{"compound": "Ag3ZnIn2", "space_group": "P4/mmm", "system": "on the lattice of Mg3ZnIn2", "method": "r²SCAN", "electronic density of states near the Fermi level (within about 0.2 eV) [states/eV per atom]": 0.332, "intraband plasma frequency ωp (isotropic average) [eV]": 7.967, "bare in-plane plasma frequency ωp,ab [eV]": 8.183, "intraband plasma energy for polarisation parallel to the c axis [eV]": 7.516, "⟨ρλ⟩ (orientational average) [10⁻¹⁶ Ω m²]": 10.08, "(ρλ)_ab [10⁻¹⁶ Ω m²]": 9.544}
{"compound": "NiAuAgIn2", "space_group": "P3m1", "method": "optB88-vdW", "electronic density of states near the Fermi level (within about 0.2 eV) [states/eV per atom]": 0.472}
{"compound": "isoferroplatinum (FePt3)", "system": "-0.8% biaxial strain in the (001) plane", "method": "MVS", "remark": "not the ground state", "electronic density of states near the Fermi level (within about 0.2 eV) [states/eV per atom]": 0.600, "average Fermi velocity [10⁵ m/s]": 4.499, "spin polarization near the Fermi level [%]": -54.57, "maximum site-projected spin moment [Bohr magnetons]": 3.507, "measured": "unstrained FePt3 (Pm-3m): ordered moment = 3.3 μB (for Fe, neutron diffraction)"}
{"compound": "TaW2N3", "space_group": "R32", "method": "GGA-PBEsol", "electronic density of states near the Fermi level (within about 0.2 eV) [states/eV per atom]": 0.454, "modulus of rigidity (Hill average) [GPa]": 204.8, "VRH Young's modulus [GPa]": 522.9, "C11 [GPa]": 677.2, "C12 [GPa]": 206.5, "C13 [GPa]": 245.1}
{"compound": "V2Mn3Si", "space_group": "R-3m", "method": "GGA-PBEsol", "electronic density of states near the Fermi level (within about 0.2 eV) [states/eV per atom]": 1.317, "spin polarization near the Fermi level [%]": 38.39, "modulus of rigidity (Hill average) [GPa]": 106.3, "VRH Young's modulus [GPa]": 278.5, "C11 [GPa]": 365.5, "C12 [GPa]": 192.3}
{"compound": "MgYZnGa", "space_group": "F-43m", "system": "on the lattice of MgYAuGa", "method": "r²SCAN", "electronic density of states near the Fermi level (within about 0.2 eV) [states/eV per atom]": 0.231, "average Fermi velocity [10⁵ m/s]": 6.054, "intraband plasma frequency ωp (isotropic average) [eV]": 4.346, "⟨ρλ⟩ (orientational average) [10⁻¹⁶ Ω m²]": 21.47}
{"compound": "LuGa2Ge2", "space_group": "I4/mmm", "method": "GGA-PBEsol", "electronic density of states near the Fermi level (within about 0.2 eV) [states/eV per atom]": 0.395, "intraband plasma frequency ωp (isotropic average) [eV]": 7.582, "bare in-plane plasma frequency ωp,ab [eV]": 8.755, "intraband plasma energy for polarisation parallel to the c axis [eV]": 4.378, "⟨ρλ⟩ (orientational average) [10⁻¹⁶ Ω m²]": 9.292, "(ρλ)_ab [10⁻¹⁶ Ω m²]": 7.288}
{"compound": "WAs2 (tungsten diarsenide)", "space_group": "C2/m", "system": "+2.4% biaxial strain in the (010) plane", "method": "DFT-LDA", "electronic density of states near the Fermi level (within about 0.2 eV) [states/eV per atom]": 0.440}
{"compound": "NbAgRu", "space_group": "P63/mmc", "method": "r²SCAN-L", "electronic density of states near the Fermi level (within about 0.2 eV) [states/eV per atom]": 1.202}
{"compound": "LaMnAs", "space_group": "P4/nmm", "method": "BEEF-vdW", "electronic density of states near the Fermi level (within about 0.2 eV) [states/eV per atom]": 0.719, "spin polarization near the Fermi level [%]": 0.08, "maximum site-projected spin moment [Bohr magnetons]": 1.987}
{"compound": "Zr5Zn", "space_group": "P-62m", "method": "optB86b-vdW", "electronic density of states near the Fermi level (within about 0.2 eV) [states/eV per atom]": 0.987}
{"compound": "TaPtSe3Te", "space_group": "Cm", "system": "-3.6% biaxial strain in the (100) plane", "method": "rVV10", "remark": "doubtful: the average over energy may be far from the value at the Fermi level itself, and can even change the other way", "electronic density of states near the Fermi level (within about 0.2 eV) [states/eV per atom]": 0.594}
{"compound": "HfRu2B2", "space_group": "I4/mmm", "system": "at 12 GPa", "method": "HISS+SOC", "electronic density of states near the Fermi level (within about 0.2 eV) [states/eV per atom]": 0.300}
{"compound": "SrIr3Ga2", "space_group": "P6/mmm", "method": "optB86b-vdW", "remark": "doubtful", "electronic density of states near the Fermi level (within about 0.2 eV) [states/eV per atom]": 0.524}
{"compound": "V3P", "space_group": "Pm-3n", "method": "DFT-LDA", "electronic density of states near the Fermi level (within about 0.2 eV) [states/eV per atom]": 0.671}
{"compound": "ordered Hf0.5Zr0.5Si", "space_group": "Amm2", "system": "on the lattice of HfZrGa2", "method": "r²SCAN", "electronic density of states near the Fermi level (within about 0.2 eV) [states/eV per atom]": 0.266, "average Fermi velocity [10⁵ m/s]": 4.513, "intraband plasma frequency ωp (isotropic average) [eV]": 3.267, "⟨ρλ⟩ (orientational average) [10⁻¹⁶ Ω m²]": 27.33}